{"compound": "NpSbSe", "space_group": "P4/nmm", "method": "r²SCAN", "calculated band gap [eV]": 0.00}
{"compound": "AuYSrS3", "space_group": "P2_1/m", "method": "revM11", "calculated band gap [eV]": 5.56}
{"compound": "Cd6S5Te", "space_group": "R3", "system": "+0.5% uniaxial strain along [1-100]", "method": "r²SCAN", "calculated band gap [eV]": 1.36}
{"compound": "Sb2Te3", "space_group": "I4_1md", "system": "on the lattice of In2Te3", "measured": "unstrained Sb2Te3 (R-3m): band gap 0.28 eV", "method": "PBEsol+D3", "remark": "doubtful: the gap is so narrow that the bands may be crossed or inverted", "calculated band gap [eV]": 0.08}
{"compound": "TiO2", "space_group": "P6_222", "system": "started as P3221", "measured": "TiO2 (anatase, I41/amd): band gap 3.14 eV (powder, single-beam photoacoustic spectroscopy)", "method": "AM05", "calculated band gap [eV]": 3.37}
{"compound": "CrNb3Zr2N6", "space_group": "P3m1", "system": "spins ferromagnetic", "method": "HSE06", "calculated band gap [eV]": 0.00}
{"compound": "In5Au3Co3Pd", "space_group": "P3m1", "method": "HSE06", "calculated band gap [eV]": 0.00}
{"compound": "SnRb2H5F", "space_group": "I4mm", "method": "r²SCAN", "calculated band gap [eV]": 2.36}
{"compound": "PtSn2VSe8", "space_group": "P3m1", "system": "-1.6% uniaxial strain along [0001]", "method": "HSEsol", "calculated band gap [eV]": 0.00}
{"compound": "ordered Sn0.5Si0.5O2", "space_group": "Cmmm", "method": "GW (G0W0@r2SCAN)", "calculated band gap [eV]": 4.86}
{"compound": "Sn2H2Cl4", "space_group": "P2_1/c", "system": "at 0.5 GPa", "method": "r2SCAN+rVV10", "calculated band gap [eV]": 3.63}
{"compound": "alpha-GeS", "system": "+1.8% shear strain between [010] and [001]", "measured": "unstrained GeS (B16, Pnma): band gap 1.77 eV", "method": "PBE0-1/3", "calculated band gap [eV]": 2.90}
{"compound": "AlCr2TiC2", "space_group": "P6_3/mmc", "system": "-2% uniaxial strain along [0001]", "method": "PBEsol+DMFT", "calculated band gap [eV]": 0.00}
{"compound": "USSe", "space_group": "Pnma", "system": "+0.5% uniaxial strain along [100]", "method": "PBEsol", "calculated band gap [eV]": 0.00}
{"compound": "FeLiF6", "space_group": "R-3", "method": "vdW-DF-cx", "calculated band gap [eV]": 1.56}
{"compound": "inverse perovskite InTi3N", "system": "-2.4% uniaxial strain along [001]", "method": "HSE06", "calculated band gap [eV]": 0.00}
{"compound": "B4N2PAs", "space_group": "Pmm2", "method": "N12-SX", "calculated band gap [eV]": 0.77}
{"compound": "Sc3C2Ge", "space_group": "P6_3/mmc", "system": "-2.25% biaxial strain in the (11-20) plane, other dimensions held", "method": "r²SCAN", "calculated band gap [eV]": 0.00}
{"compound": "Sn2MnZr6", "space_group": "P-62m", "method": "r²SCAN", "calculated band gap [eV]": 0.00}
{"compound": "CuSbAs2", "space_group": "I-42d", "method": "WC", "calculated band gap [eV]": 0.00}
{"compound": "fluorite-type SnO2", "space_group": "Fm-3m", "measured": "SnO2 (rutile, P42/mnm): band gap 3.62 eV (298 K)", "method": "TPSS", "calculated band gap [eV]": 0.46}
{"compound": "Zn2SbNi3O8", "space_group": "R-3m", "method": "HSE06", "remark": "not the ground state", "calculated band gap [eV]": 0.00}
{"compound": "CF4", "space_group": "C2/c", "system": "at 8 GPa", "method": "RS-DDH", "calculated band gap [eV]": 16.75}
{"compound": "hexagonal La2O2S", "space_group": "P-3m1", "system": "+4.5% biaxial strain in the (0001) plane, other dimensions held", "method": "PBEsol", "calculated band gap [eV]": 2.90}